At the DFT-PBE level, the (11-20) SrCuSb surface in P6_3/mmc, hexagonal (4.5 Å thick film) shows an electron affinity of 2.75 eV.
At the DFT-PBEsol level, NiCu3 in Pmmm, orthorhombic shows a mean Fermi velocity of 4.859 10⁵ m/s.
At the DFT-PBE level, NbMoS3 in P2_1/m, monoclinic shows a density of states within about 0.4 eV of the Fermi level of 0.410 states/eV per atom.
According to DFT-PBEsol, the (110) gallium(III) phosphide surface (5.8 Å thick film) has an ionization potential of 5.43 eV. Measurements on it find an ionisation energy of 6.01 eV ((110) face).
According to DFT-PBE, the (11-20) IrCu surface in P-6m2, hexagonal (8.0 Å thick film) has a work function of 4.60 eV.
According to DFT-r2SCAN, the (100) surface of Sc2O3 in C2/m (11.3 Å film) has an electron affinity of 2.53 eV.
At the WC level, the (010) MoMn surface in Cmmm, orthorhombic (8.5 Å thick film) (remark: doubtful) shows a work function of 4.35 eV.
According to DFT-r2SCAN, L12 PtAu3 in Pm-3m has a lattice constant a of 4.077 Å.